Compound & Space group & Case & Theory & V/N [Å^3/atom] & experiment \\
\hline
HfInS & P4/nmm & - & r2SCAN+rVV10 & 19.7 & - \\
LaO$_{6}$PbSb & P312 & (11$\bar{2}$0)-plane biaxial strain: -1% & PET-MAD-S 1.6 (machine-learned potential) & 14.8 & - \\
LaO$_{4}$Sr & Cm & - & HSE06 & 16.7 & - \\
AuCd-type NbPt & - & +0.8% uniaxial deformation along [001] & PBEsol & 16.0 & - \\
Mo$_{4}$Se$_{5}$Te$_{3}$ & P3m1 & - & r2SCAN+rVV10+SOC & 22.4 & - \\
S$_{4}$Te$_{2}$Zr$_{3}$ & P3m1 & - & HSE06+D3(BJ) & 23.5 & - \\
NiRh$_{2}$Ti$_{3}$ & P4/mmm & - & HSE06 & 14.2 & - \\
HfSe$_{2}$SnTe$_{2}$ & C2/m & (100)-plane biaxial strain: +1% & rVV10 & 30.2 & - \\
Ca$_{2}$HSb & P4/nmm & - & LDA & 21.3 & - \\
MgZn3Te4 & P-4m2 & - & PET-OMAD-S+D3(BJ) (machine-learned potential) & 28.2 & - \\
Sc2HgSe2Te2 & C2 & (001) in-plane biaxial strain of +3% & r2SCAN & 34.9 & - \\
Ca$_{4}$S$_{3}$Se & P4/mmm & pressurized to 1.5 GPa & HISS & 23.3 & - \\
Ti3Mo2Zn & P4/mmm & - & HSE06 & 15.8 & - \\
ordered TiS$_{0.5}$Se$_{0.5}$Te & #6 & - & HSE06+D3(BJ) & 21.9 & - \\
Au$_{2}$SbSn & Pm & - & r2SCAN & 22.5 & - \\
KS & Immm & - & TM & 31.8 & - \\
AgO$_{2}$Pd & C2/m & - & r2SCAN & 13.6 & - \\
AgSb & I4$_{1}$/amd & - & PET-OMat-S (machine-learned potential) & 23.1 & - \\
Hf3TaCN3 & Immm & - & PET-MAD-S 1.6 (machine-learned potential) & 11.6 & - \\
ScInN2 & R-3m & +2.4% biaxial strain in the (0001) plane & PET-OMAD-S (machine-learned potential) & 12.3 & - \\
CaMgN$_{2}$Rh$_{2}$ & Fmmm & - & HSE06 & 14.4 & - \\
rocksalt FNa & - & - & AFQMC & 12.2 & volume = 12.49 Å³/atom (341 K, diffraction) \\
Ge$_{2}$P$_{3}$SbZn$_{2}$ & C2 & -3.6% uniaxial deformation along [010] & HSE06 & 21.7 & - \\
pyrite-type GeN2 & Pa-3 & - & PBEsol & 8.6 & - \\